Computed values

DFT-r2SCAN run on ordered PbSe0.5Te0.5 (space group P4mm), under uniaxial strain of -0.5% in the [001] direction finished: a = 4.504 Å, lattice parameter c = 6.423 Å, density = 7.913 g/cc, mean distance to the closest neighbouring atom = 3.030 Å, min. Te–1NN distance = 3.138 Å, maximum first-shell bond length around tellurium = 3.285 Å
DFT-r2SCAN run on RhCo (space group R-3m), pressure: 12 GPa finished: magnetic moment per atom = 1.35 Bohr magnetons per atom
PET-MAD-S 1.6 (machine-learned potential) run on Ta2Nb3N5 (space group R-3m) finished: Hill-averaged shear modulus G_H = 77.51 GPa, E_VRH = 210.4 GPa, C11 = 344.9 GPa, C12 = 164.9 GPa, C13 = 221.6 GPa, C33 = 304.8 GPa
AM05 run on BaNi2GeSn (space group I4mm), uniaxial strain ∥ [110]: +3%, transverse dimensions constant finished: electronic DOS in a window of about ±0.2 eV centered on the Fermi energy = 0.654 states/eV per atom
B3PW91 run on InS (space group P-6m2) finished: computed minimum direct band gap = 1.880 eV; vs lab value: InS (Pnnm): smallest direct gap 2.45 eV (single crystal, 290 K, electroreflectance)
DFT-PBEsol run on ordered CdS0.5Te0.5 (space group P3m1), under uniaxial strain of -0.5% in the [11-20] direction finished: E(ε) − E(0) = 0.049 meV/atom, stress along the uniaxial loading direction (positive for tension) = -0.154 GPa
DFT-PBEsol run on ordered In0.25Al0.75P (space group Pm), pressure: 1 GPa finished: maximum first-shell bond length around phosphorus = 2.524 Å, change in cell volume = -1.192 %
SevenNet-0+D3(BJ) (machine-learned potential) run on HfWO5 (space group Pmn21), under uniaxial strain of -1.5% in the [100] direction finished: E(ε) − E(0) = 2.438 meV/atom, stress along the uniaxial loading direction (positive for tension) = -3.601 GPa
DFT-PBE run on LiCu2P2 (space group I4/mmm), uniaxial strain ∥ [001]: +2.4%, transverse dimensions constant (remark: doubtful) finished: stress along the uniaxial loading direction (positive for tension) = 4.539 GPa
SevenNet-0 (machine-learned potential) run on Ni3Sn2Sb2 (space group Cm), -2% isotropic strain within the (001) plane finished: atomic volume = 18.4 Å³ per atom
DFT-PBE run on V3Mn3C (space group Fd-3m) finished: heat of formation = -0.25 eV/atom
r2SCAN+rVV10 run on ordered CdS0.5Se0.5 (space group P-4m2) finished: elastic Debye temperature θ_D = 191.9 K
DFT-PBE run on TaWS2Se2, sheet, strained +1% along both in-plane axes (remark: doubtful) finished: E_vac − E_F = 5.71 eV
GW (G0W0 from PBE) run on ZrPCl (space group P3m1), -2.4% isotropic strain within the (0001) plane finished: computed electronic band gap = 2.09 eV
PET-OMat-S (machine-learned potential) run on FeSi-type MnSi, +0.5% isotropic strain within the (001) plane finished: atomic volume = 11.6 Å³ per atom; vs lab value: unstrained MnSi (P213): volume 11.82 Å³/atom (diffraction)
SevenNet-0 (machine-learned potential) run on Ni3Cu3Sn2 (space group Pmm2), under uniaxial strain of +3.6% in the [001] direction finished: atomic volume = 13.6 Å³ per atom